Formula	Space group	System	Method	Remark	Highest zone-center phonon [cm-1]	measured
lead diselenide (PbSe2)	I4/mcm	at 1 GPa	GFN1-xTB (tight binding)	without LO-TO splitting	304	-
ZrSnSe4	C2/m	-	r2SCAN+rVV10	without LO-TO splitting	251	-
GaGeAs	R-3m	-	PBEsol	without LO-TO splitting	288	-
Co3NCl2I	Pm	-	rVV10	doubtful; without LO-TO splitting	628	-
CuSi2	Fm-3m	-	r2SCAN	without LO-TO splitting	237	-
SrAuAs	P63/mmc	-	PBEsol	without LO-TO splitting	168	-
chalcopyrite cadmium germanium arsenide	I-42d	at 2 GPa	rev-vdW-DF2	without LO-TO splitting	257	CdGeAs2 (I-42d): highest zone-centre phonon 274 cm⁻¹ (at room temperature, by Raman scattering, on a slice of an ingot)
PtSe2I6	P-1	-	PET-OMat-S+D3(BJ) (machine-learned potential)	without LO-TO splitting	221	-
CaPtBr6	R-3	-	HSE06	without LO-TO splitting	228	-
Cs2PbClBr5	I4mm	-	r2SCAN	without LO-TO splitting	234	-
TiZnAl	P-6m2	-	HSEsol	without LO-TO splitting	370	-
Ba4PtP	P2/m	-0.5% biaxial strain in the (010) plane	PBEsol	without LO-TO splitting	211	-
FrRbAg2Te2	P-3m1	-	HISS	without LO-TO splitting	132	-
Y2CrN	R-3m	-	HSE12s	without LO-TO splitting	369	-
Cu2HgSnSe2Te2	Fmm2	-0.5% uniaxial strain along [010]	PBEsol	without LO-TO splitting	205	-
TaNbWMo3	Pm	-	PBEsol	doubtful: it relaxed to a cell whose proportions differ from the given one's by over 8%; without LO-TO splitting	267	-